Calculations on Ti4Ni4PtGeSi2 in Pm with PET-OMat-S (machine-learned potential) yield a shear modulus (Hill average) of 68.23 GPa, a Young's modulus (Hill average) of 180.1 GPa, a highest zone-centre vibration of the computed cell of 412.7 cm⁻¹, an energy of mixing from Ti2Ni2GeSi and Ti2Ni2PtSi in the P21/m structure of 10.12 meV/atom, a Poisson's ratio (Hill average) of 0.320 and a longitudinal speed of sound in a polycrystal of 5.862 km/s.
With PET-OMat-S (machine-learned potential), we obtain for MoW₅CoIr in Pmm2 a shear modulus (Hill average) of 110.1 GPa, a Young's modulus (Hill average) of 291.6 GPa, a highest zone-centre vibration of the computed cell of 278.2 cm⁻¹ and an energy of mixing from Mo6CoIr and W6CoIr in the Pm-3 structure of -2.321 meV/atom.
Calculations on ScInO₃ in R32 with PBEsol yield a shear modulus (Hill average) of 69.95 GPa, a Young's modulus (Hill average) of 185.4 GPa, an elastic constant C11 of 294.7 GPa, an elastic constant C12 of 154.4 GPa, an elastic constant C13 of 120.5 GPa and an elastic constant C33 of 234.8 GPa.
With PBE, we obtain for Li₄BaSe₂I₂ in P4/mmm a shear modulus (Hill average) of 9.85 GPa, a Young's modulus (Hill average) of 25.64 GPa, an elastic constant C11 of 43.02 GPa and an elastic constant C12 of 19.35 GPa.
Calculations on Ti₃NiO₆ in R3 with PBE yield a shear modulus (Hill average) of 32.39 GPa, a Young's modulus (Hill average) of 91.97 GPa, an elastic constant C11 of 290.2 GPa and an elastic constant C12 of 169.3 GPa.
Calculations on KNaTaAsO₆ in F4̄3m with MACE-MPA-0 (machine-learned potential) yield a shear modulus (Hill average) of 121.0 GPa, a Young's modulus (Hill average) of 293.9 GPa, a highest zone-centre vibration of the computed cell of 824.1 cm⁻¹ and an energy of mixing from Na2TaAsO6 and K2TaAsO6 in the R-3 structure of 11.60 meV/atom.
With PET-MAD-S 1.6+D3(BJ) (machine-learned potential), we obtain for BiSb3Te6 in Pm a shear modulus (Hill average) of 16.23 GPa and a Young's modulus (Hill average) of 40.70 GPa. Measurements on BiSb3Te6 (alloy, R-3m) find a shear modulus of 20 GPa (ultrasonic pulse-echo). Measurements on Bi0.5Sb1.5Te3 (alloy, R-3m) find a Young's modulus of 48 GPa (polycrystal, spark plasma sintered, grain size about 0.5 um, pulse-echo).
Calculations on ScTaGe₄ in F222 with MACE-MPA-0 (machine-learned potential) yield a shear modulus (Hill average) of 82.01 GPa and a Young's modulus (Hill average) of 205.7 GPa.
With PBEsol, we obtain for SnSi in F-43m a shear modulus (Hill average) of 38.23 GPa, a Young's modulus (Hill average) of 94.96 GPa, an energy of mixing from Si and Sn in the Fd-3m structure of 139.8 meV/atom, a Poisson's ratio (Hill average) of 0.242, a longitudinal speed of sound in a polycrystal of 4.985 km/s and a transverse speed of sound in a polycrystal of 2.909 km/s.
With PET-MAD-S 1.6 (machine-learned potential), we obtain for HfZr₃NbC₃N₂ in Imm2 a shear modulus (Hill average) of 157.5 GPa, a Young's modulus (Hill average) of 385.9 GPa, a highest zone-centre vibration of the computed cell of 589.5 cm⁻¹, an energy of mixing from Hf4NbC3N2 and Zr4NbC3N2 in the Imm2 structure of -2.394 meV/atom, a Poisson's ratio (Hill average) of 0.225 and a longitudinal speed of sound in a polycrystal of 7.340 km/s.
Calculations on Ta₃SiGe₅ in C2 with MACE-MPA-0 (machine-learned potential) yield a shear modulus (Hill average) of 124.2 GPa, a Young's modulus (Hill average) of 307.1 GPa, a highest zone-centre vibration of the computed cell of 324.5 cm⁻¹ and an energy of mixing from TaSi2 and TaGe2 in the P6222 structure of 14.21 meV/atom.
Calculations on ferroelectric LiTaO₃ in R3c with r2SCAN yield a shear modulus (Hill average) of 93.16 GPa, a Young's modulus (Hill average) of 226.9 GPa, an elastic constant C11 of 242.0 GPa, an elastic constant C12 of 53.35 GPa, an elastic constant C13 of 84.99 GPa and an elastic constant C33 of 285.4 GPa. As measured, LiTaO3 (R3c) has a shear modulus of 92.02 GPa (trigonal, 298 K, Hill average of measured adiabatic single-crystal elastic constants), a Young's modulus of 200 GPa (approximate value), a C11 of 228 GPa (single crystal, 298 K, constant field), a C12 of 47 GPa (single crystal, 298 K), a C13 of 81.2 GPa (single crystal, 298 K) and a C33 of 276 GPa (298 K).